Simulation summary

| Formula | Symmetry | Case | Functional | Remark | Mean atomic volume [Å³/atom] | expt. |
|---|---|---|---|---|---|---|
| tetragonal ordered Hf0.5Zr0.5CO4 | I-4m2, No. 119 | - | DFT-PBEsol | - | 9.2 | - |
| orthorhombic W2MoReS8 | Imm2, No. 44 | uniaxial strain ε = -2.4% along [100] | GFN1-xTB (tight binding) | doubtful: it relaxed to a cell whose proportions differ from the given one's by over 8% | 17.0 | - |
| monoclinic BiSbTe3 | C2/m, No. 12 | - | r2SCAN+D3(BJ) | - | 33.9 | - |
| monoclinic ordered Hg0.5Zn0.5S | P2, No. 3 | uniaxial strain ε = -2.4% along [001] | DFT-PBEsol | - | 19.7 | - |
| orthorhombic Cd2HgS3 | Imm2, No. 44 | ε_biax = -1.5% in the (001) plane | Stillinger-Weber (force field) | - | 24.5 | - |
| Ge2Y2Te5 | P-3m1 | - | DFT (LDA) | - | 29.3 | - |
| Mn2FeNi | P2/m | +0.8% biaxial strain in the (001) plane | CHGNet 0.3.0 (machine-learned potential) | - | 10.8 | - |
| tetragonal perovskite barium titanium oxide | - | ε_biax = -1.5% in the (100) plane | CHGNet 0.3.0+D3(BJ) (machine-learned potential) | - | 12.9 | unstrained BaTiO3 (P4mm): volume = 12.86 Å³/atom (diffraction) |
| rhombohedral potassium niobium oxide | R3m, No. 160 | uniaxial strain ε = +2% along [0001] | DFT-PBE | - | 13.6 | unstrained KNbO3 (P4mm): volume = 12.98 Å³/atom (diffraction) |
| CsCl-type LiAg | Pm-3m, No. 221 | - | DFT-r2SCAN | - | 15.4 | volume = 15.90 Å³/atom (diffraction) |
| hexagonal AgCu3InBi | P-6m2, No. 187 | - | DFT-PBE | - | 18.7 | - |
| rhombohedral ordered In0.4Al0.6N | R3m, No. 160 | - | PET-OMat-S (machine-learned potential) | - | 12.7 | - |